DFT results

Within r²SCAN, ZrCo$_{2}$P$_{2}$ (zirconium cobalt phosphide) (space group P$\bar{3}$m1) (+3% uniaxial strain along [11-20]) is found to have a lattice constant a of 3.647 Å, a cell parameter along the c axis of 5.995 Å, a density of 6.396 g cm⁻³, an average nearest-neighbour interatomic distance of 2.272 Å, a minimum distance from Co to its nearest neighbors of 2.175 Å and a d$_{max}$ from Co to its first coordination shell of 2.198 Å.
Pb$_{3}$SnSSe$_{3}$ (space group Cm) was studied in HSE06, where its lattice constant a equals 14.32 Å, its b lattice parameter equals 4.298 Å, its cell parameter along the c axis equals 7.472 Å, its density equals 7.392 g cm⁻³, its average nearest-neighbour interatomic distance equals 2.911 Å and its interaxial angle β in the conventional cell equals 99.57 degrees.
CN (space group Pnnm) (+0.5% biaxial strain in the (010) plane) was studied in r²SCAN, where its lattice constant a equals 3.957 Å, its b lattice parameter equals 5.281 Å, its cell parameter along the c axis equals 2.378 Å, its density equals 3.477 g cm⁻³, its average nearest-neighbour interatomic distance equals 1.433 Å and its minimum distance from N to its nearest neighbors equals 1.433 Å. Experiment gives CN (Pnnm) a = 3.935 Å (single crystal, synchrotron single-crystal XRD, on the paper's own axes).
Within r²SCAN, chalcopyrite AgAlTe$_{2}$ (-1.6% uniaxial strain along [110]) is found to have a lattice constant a of 6.325 Å, a cell parameter along the c axis of 12.22 Å, a density of 5.298 g cm⁻³, an average nearest-neighbour interatomic distance of 2.668 Å, a minimum distance from Te to its nearest neighbors of 2.629 Å and a d$_{max}$ from Te to its first coordination shell of 2.793 Å. When unstrained AgAlTe2 (chalcopyrite, I-42d) is measured, a = 6.309, c = 11.85 Å (298 K).
BeCdO$_{2}$ (beryllium cadmium oxide) (space group I$\bar{4}$2d) (at 6 GPa) was studied in r²SCAN, where its lattice constant a equals 4.656 Å, its cell parameter along the c axis equals 7.408 Å, its density equals 6.345 g cm⁻³, its average nearest-neighbour interatomic distance equals 1.783 Å, its minimum distance from Be to its nearest neighbors equals 1.640 Å and its d$_{max}$ from Be to its first coordination shell equals 1.640 Å.
Within r²SCAN+D3(BJ), Sc$_{4}$Se$_{3}$SCl$_{4}$ (space group Fmm2) (-2% biaxial strain in the (001) plane) is found to have a lattice constant a of 7.293 Å, a b lattice parameter of 10.36 Å, a cell parameter along the c axis of 14.95 Å, a density of 3.474 g cm⁻³, an average nearest-neighbour interatomic distance of 2.526 Å and a minimum distance from S to its nearest neighbors of 2.550 Å.
Within r²SCAN, Al$_{2}$BPAs$_{2}$ (space group P3m1) (at 9 GPa) is found to have a lattice constant a of 3.634 Å, a cell parameter along the c axis of 9.202 Å, a density of 3.876 g cm⁻³, an average nearest-neighbour interatomic distance of 2.196 Å, a minimum distance from P to its nearest neighbors of 2.172 Å and a d$_{max}$ from P to its first coordination shell of 2.302 Å.
Within r²SCAN, La2Zn2AsSbO2 (space group P4mm) is found to have a lattice constant a of 4.158 Å, a cell parameter along the c axis of 9.368 Å, a density of 6.535 g cm⁻³ and an average nearest-neighbour interatomic distance of 2.500 Å.
Within r²SCAN, BeZn$_{3}$Te$_{4}$ (beryllium zinc telluride) (space group R3m) is found to have a lattice constant a of 4.246 Å, a cell parameter along the c axis of 41.66 Å, a density of 5.481 g cm⁻³, an average nearest-neighbour interatomic distance of 2.570 Å, a minimum distance from Te to its nearest neighbors of 2.445 Å and a d$_{max}$ from Te to its first coordination shell of 2.644 Å.
Within r²SCAN+D3(BJ), HfZr$_{2}$S$_{2}$Se$_{4}$ (space group P3m1) is found to have a lattice constant a of 3.734 Å, a cell parameter along the c axis of 18.23 Å, a density of 5.586 g cm⁻³, an average nearest-neighbour interatomic distance of 2.625 Å, a minimum distance from Hf to its nearest neighbors of 2.551 Å and a d$_{max}$ from Hf to its first coordination shell of 2.677 Å.
Within r²SCAN, LiPtF$_{6}$ (lithium platinum fluoride) (space group R$\bar{3}$) (remark: doubtful) is found to have a lattice constant a of 7.035 Å and a mean bond length between the Li site and its 12 nearest neighbours of 2.680 Å. When it is measured, a = 5.024, c = 13.623 Å.
YLuV2Se8 (space group I-4) (+1.5% biaxial strain in the (001) plane) was studied in r²SCAN, where its lattice constant a equals 6.487 Å, its cell parameter along the c axis equals 14.30 Å, its density equals 5.507 g cm⁻³, its average nearest-neighbour interatomic distance equals 2.410 Å, its minimum distance from V to its nearest neighbors equals 2.300 Å and its d$_{max}$ from V to its first coordination shell equals 2.304 Å.
Within r²SCAN, ordered Sc$_{0.5}$In$_{0.5}$N (space group P$\bar{4}$m2) is found to have a lattice constant a of 3.515 Å, a cell parameter along the c axis of 4.881 Å, a density of 5.172 g cm⁻³, an average nearest-neighbour interatomic distance of 2.123 Å, a minimum distance from N to its nearest neighbors of 2.106 Å and a d$_{max}$ from N to its first coordination shell of 2.174 Å.
Within HSE06+D3, IrSCl (space group P3m1) is found to have a lattice constant a of 3.457 Å, a cell parameter along the c axis of 5.717 Å, a density of 7.291 g cm⁻³, an average nearest-neighbour interatomic distance of 2.362 Å and an average distance from S to its 3 nearest neighbors of 2.305 Å.
SrLa$_{2}$SnO$_{6}$ (strontium lanthanum tin oxide) (space group R3) (at 4 GPa) was studied in r²SCAN, where its lattice constant a equals 5.986 Å, its density equals 6.378 g cm⁻³, its average nearest-neighbour interatomic distance equals 2.156 Å and its mean bond length between the La site and its 6 nearest neighbours equals 2.483 Å.
AgSbF6 (space group R-3) (at 6 GPa) was studied in PBEsol, where its lattice constant a equals 5.051 Å, its cell parameter along the c axis equals 14.31 Å, its density equals 5.415 g cm⁻³, its average nearest-neighbour interatomic distance equals 1.958 Å, its minimum distance from F to its nearest neighbors equals 1.900 Å and its d$_{max}$ from F to its first coordination shell equals 1.900 Å. In experiments on AgSbF6 (KSbF6 type, cubic, Ia-3) at ambient pressure, the density is 4.75 g/cm³ (pycnometry).
Within r²SCAN, the Zr-Au-Sn compound Zr$_{6}$AuSn (space group Pm$\bar{3}$) is found to have a lattice constant a of 5.564 Å, a density of 8.322 g cm⁻³ and an average nearest-neighbour interatomic distance of 2.819 Å.
ordered CdS$_{0.5}$Te$_{0.5}$ (space group P3m1) was studied in r²SCAN, where its lattice constant a equals 4.393 Å, its cell parameter along the c axis equals 7.204 Å, its density equals 5.303 g cm⁻³ and its average nearest-neighbour interatomic distance equals 2.622 Å.
ScGeSe$_{3}$ (space group Cmc2$_{1}$) (+0.5% biaxial strain in the (010) plane) was studied in r²SCAN+rVV10, where its lattice constant a equals 3.797 Å, its b lattice parameter equals 18.84 Å, its cell parameter along the c axis equals 6.733 Å, its density equals 4.889 g cm⁻³, its average nearest-neighbour interatomic distance equals 2.567 Å and its minimum distance from Se to its nearest neighbors equals 2.481 Å.
the Mg-Sc-Pt-Cu compound MgScPtCu (space group F$\bar{4}$3m) was studied in r²SCAN, where its lattice constant a equals 6.392 Å, its density equals 8.339 g cm⁻³ and its average nearest-neighbour interatomic distance equals 2.768 Å.
Within r²SCAN, BaO$_{3}$ (barium oxide) (space group Aea2) (at 2.5 GPa) is found to have a lattice constant a of 5.713 Å, a b lattice parameter of 7.235 Å, a cell parameter along the c axis of 6.203 Å, a density of 4.801 g cm⁻³, an average nearest-neighbour interatomic distance of 1.749 Å and a minimum distance from Ba to its nearest neighbors of 2.667 Å.
AgInSTe (space group Cc) was studied in HSE06, where its lattice constant a equals 8.791 Å, its b lattice parameter equals 8.810 Å, its cell parameter along the c axis equals 7.359 Å, its density equals 5.447 g cm⁻³, its average nearest-neighbour interatomic distance equals 2.588 Å and its interaxial angle β in the conventional cell equals 125.1 degrees.
Within r²SCAN, C49 HfGe$_{2}$ (-3% biaxial strain in the (010) plane) is found to have a lattice constant a of 3.671 Å, a b lattice parameter of 15.46 Å, a cell parameter along the c axis of 3.642 Å, a density of 10.41 g cm⁻³, an average nearest-neighbour interatomic distance of 2.610 Å and a minimum distance from Ge to its nearest neighbors of 2.540 Å. Experiment gives HfGe2 (Cmcm) a = 3.793 Å (polycrystal, powder X-ray diffraction, on the paper's own axes).
Within HSE06, ordered In$_{0.25}$Al$_{0.75}$Sb$_{0.25}$As$_{0.75}$ (space group P3m1) is found to have a lattice constant a of 4.168 Å, a cell parameter along the c axis of 13.71 Å, a density of 4.364 g cm⁻³, an average nearest-neighbour interatomic distance of 2.502 Å, a minimum distance from Al to its nearest neighbors of 2.460 Å and a d$_{max}$ from Al to its first coordination shell of 2.604 Å.